[PET-OMAD-S (machine-learned potential)] trigonal Rb₂PtC₂ in P-3m1, at the lattice parameters of Cs₂PtC₂ (remark: without LO-TO splitting): highest-frequency Γ mode without LO–TO splitting = 1771 1/cm; vs expt.: unstrained Rb2PtC2 (P-3m1): highest zone-centre phonon 1833 cm⁻¹ (powder, Raman)
[GGA-PBEsol] tetragonal SrCaTe₂ in P4/mmm: computed E_gap = 1.42 eV
[GGA-PBEsol] BaRh2 in Fd-3m (remark: doubtful): net spin moment = 0.03 μB/atom
[GGA-PBEsol] AlB2-type scandium diboride in P6/mmm: crystal density = 3.739 g cm⁻³, ⟨dNN⟩ = 2.041 Å, a = 3.129 Å, lattice parameter c = 3.488 Å, average nearest-neighbor distance at the 12-coordinate Sc site = 2.511 Å; vs expt.: density 3.642 g/cm³ (AlB2 type), a = 3.146, c = 3.517 Å (AlB2 type)
[PET-OMAD-S (machine-learned potential)] bcc chromium metal, at 2 GPa: bulk modulus B0 = 256 GPa; vs expt.: Cr (bcc, Im-3m) at ambient pressure: bulk modulus 160 GPa
[GGA-PBEsol] tetragonal InSn₃ in I4/mmm: formation energy per atom = -0.01 eV per atom
[GLLB-SC] diamond (carbon), +1.6% biaxial (001) strain at constant perpendicular cell length: computed E_gap = 4.77 eV; vs expt.: unstrained C (diamond, Fd-3m): band gap 5.5 eV (300 K)
[PBEsol on HSE06 bands + spin-orbit coupling] rhombohedral AlBP₂ in R3m (remark: doubtful): electron mobility (∥ c, 300 K) = 593.9 cm² V⁻¹ s⁻¹, μe along the stress axis at 300 K = 593.9 cm² V⁻¹ s⁻¹, μh (300 K, directional average) = 272.1 cm² V⁻¹ s⁻¹, μh,ab (300 K) = 365.1 cm² V⁻¹ s⁻¹, μh along c at 300 K = 86.10 cm² V⁻¹ s⁻¹, 300 K mobility of holes in the loading direction = 86.10 cm² V⁻¹ s⁻¹